Formula & Space group & System & Functional & Result & experiment \\
\hline
silica & C222$_1$ & - & r²SCAN & lattice parameter a 4.941 Å; cell length b 8.845 Å; lattice constant c 8.205 Å; calculated density 2.226 g cm⁻³; ⟨d$_{NN}$⟩ 1.607 Å; smallest interatomic separation 1.602 Å & a = 5.034, b = 8.755, c = 8.212 Å (diffraction, on the paper's own axes), density 2.26 g/cm³ (α-tridymite, natural mineral) \\
MoPt & - & (001)-oriented slab, t$_{film}$ ≈ 10 Å, surface ∥ parent {10-10}_hex & optB86b-vdW & electronic density of states near the Fermi level (within about 0.2 eV) 0.927 states/eV per atom & - \\
magnesium metavanadate & C2/m & (010) surface plane, 5.2 Å thick & PBE+U & electron affinity 4.6 eV & - \\
Pb$_3$Sn & P6$_3$/mmc & - & GGA-PBEsol & electronic density of states near the Fermi level (within about 0.2 eV) 0.505 states/eV per atom & - \\
antimony phosphate & P2$_1$/m & - & PBE+D3(BJ) & mean nearest-neighbour (NN) distance of phosphorus for a coordination number of 4 1.551 Å & - \\
Ta$_3$NbN$_4$ & Pmm2 & zirconium incorporated on the tantalum sublattice (site 2 of 3), sublattice concentration 1/12 & GGA-PBE & lattice parameter a 2.963 Å; cell length b 5.796 Å; lattice constant c 5.132 Å; avg. dopant–NN distance (6 neighbors) 2.287 Å; volume change per atom 0.804 % & - \\
SrZrNb$_2$O$_8$ & C2 & neutral oxygen-site vacancy (site 3 of 4), supercell size: 24 atoms & GGA-PBE & maximum displacement of a host atom from its unrelaxed position 0.394 Å & - \\
Ti$_4$InAlN$_2$ & P-6m2 & neutral titanium-site vacancy (site 1 of 2), 32-atom cell, μ$_i$ = μ$_i$(pure element) & SevenNet-0 (machine-learned potential) & E$_f$ 3.3 eV & - \\
PbGeCSi & P3m1 & - & LDA & atomic volume 19 Å3/atom & - \\
lithium thiogallate & I-42d & (110) surface plane, 10.0 Å thick & GGA-PBE & surface energy γ 0.5 J m⁻² & - \\
wurtzite zinc telluride & - & gallium incorporated on the zinc sublattice, +1% equibiaxial strain parallel to (0001), Ga doping level 12.5% & PBE+D3 & computed widest DOS gap near the Fermi level E$_F$ 0.496 eV; computed highest occupied to lowest unoccupied eigenvalue gap 0.000 eV & ZnTe (P63mc): band gap 2.3 eV (nanostructure, micro-photoluminescence of single nanowires at room temperature) \\
Mg$_3$Cd & - & (111)-oriented slab, approx. thickness 13 Å, Li instead of the outermost Cd & RPBE & workfunction 3.3 eV & - \\